formula  symmetry  case  theory  remark  result  experimental value
Pt₂GaBi  Pmmn  (001)-plane biaxial strain: -3%  DFT (PBEsol)  doubtful  ΔE vs. the undeformed cell 17.15 meV atom⁻¹  -
Ta3W2Ru5  P2/m  at 12 GPa  DFT (PBE)  -  d_max from W to its first coordination shell 2.956 Å; volumetric change -4.030 %  -
B-V2O5  C2/c  -  DFT (LDA)  -  calculated min. direct gap 1.357 eV  V2O5 (Pmmn): smallest direct gap = 2.3 eV (powder, diffuse reflectance)
Sr₃Hf₂SnO₉  P4/mmm  sheared by +1.8% between the [110] and [001] axes  DFT (PBE)  -  mean NN distance 2.226 Å; minimum distance from O to its nearest neighbors 2.045 Å; d_max from O to its first coordination shell 2.068 Å  -